Computed values

Experimentally, PdSn2 (I41/acd) has a formation enthalpy of -150 kJ/mol (at 300 K, by direct drop calorimetry). According to PBEsol, PdSn2 [Fm-3m] has a formation energy from the elements of -0.43 eV atom⁻¹. At the r2SCAN level, MgCu2InGaS5 [Cm] shows a formation energy from the elements of -0.86 eV atom⁻¹. At the LDA level, HfTi2C [Cmmm] shows a formation energy from the elements of -0.47 eV atom⁻¹. According to HSE06, Sr3AsBi [Pmmn] has a formation energy from the elements of -1.16 eV atom⁻¹. At the RPA@r²SCAN level, Ca2MnO3 [P-3m1] shows a formation energy from the elements of -2.81 eV atom⁻¹. Measurements on Ca3Bi2 (P-3m1) find a formation enthalpy of -448 kJ/mol (La2O3 type (D5_2), 298 K). According to PBEsol, tricalcium dibismuthide (Ca3Bi2) [P-3m1] has a formation energy from the elements of -0.87 eV atom⁻¹. According to r2SCAN, CuHg2AlSe4 [I-42m] has a formation energy from the elements of -0.49 eV atom⁻¹. According to r2SCAN, TaMoSi [Ima2] has a formation energy from the elements of -0.47 eV atom⁻¹. At the LDA level, Ba4As9P3 [P1] (remark: doubtful: it includes the strain energy of another functional's geometry) shows a formation energy from the elements of -0.62 eV atom⁻¹. At the r²SCAN+rVV10 level, Ba2NiCuAs2 [P-6m2] shows a formation energy from the elements of -0.86 eV atom⁻¹. At the BEEF-vdW level, Y4NS3 [I4/mmm] shows a formation energy from the elements of -1.89 eV atom⁻¹. According to SOGGA, ordered K0.5Li0.5BO2 [I-4] has a formation energy from the elements of -2.13 eV atom⁻¹. Experiment gives ZnTe (F-43m) a formation enthalpy of -119.2 kJ/mol (experimental value from handbooks). At the RPA@r²SCAN level, zinc telluride (ZnTe) shows a formation energy from the elements of -0.62 eV atom⁻¹. According to rMS-RPBEl, Ti2Au [I4/mmm] has a formation energy from the elements of -0.43 eV atom⁻¹. According to OFR2, Zr2VC2N [P-3m1] has a formation energy from the elements of -1.19 eV atom⁻¹. At the PET-OMAD-S (machine-learned potential) level, Ti2Si [Immm] (remark: doubtful: it relaxed to a cell whose proportions differ from the given one's by over 8%) shows a formation energy from the elements of -0.55 eV atom⁻¹. At the optB88-vdW level, Ta3In3Al2 [P-62m] (remark: doubtful: it includes the strain energy of another functional's geometry) shows a formation energy from the elements of 0.19 eV atom⁻¹. At the r²SCAN+D3(BJ)-ATM+SOC level, barium triselenide (BaSe3) [Cmcm] (remark: doubtful: it includes the strain energy of another functional's geometry) shows a formation energy from the elements of -1.18 eV atom⁻¹. At the GAM level, Fr2Li3I2Br3 [C2/m] (remark: doubtful: it includes the strain energy of another functional's geometry) shows a formation energy from the elements of -1.47 eV atom⁻¹. At the rev-vdW-DF2 level, In2C3N6 [R-3c] shows a formation energy from the elements of 0.00 eV atom⁻¹. According to rVV10, ordered VSeBr0.25Cl0.75 [Cm] has a formation energy from the elements of -1.00 eV atom⁻¹. At the PBEsol level, LiClF2 [R-3m] shows a formation energy from the elements of -1.65 eV atom⁻¹. According to PBEsol, Yb4Ag3PtSb4 [P-43m] has a formation energy from the elements of -0.72 eV atom⁻¹. According to HSE06, Mg2ZnSe2Te [I-4m2] has a formation energy from the elements of -1.07 eV atom⁻¹.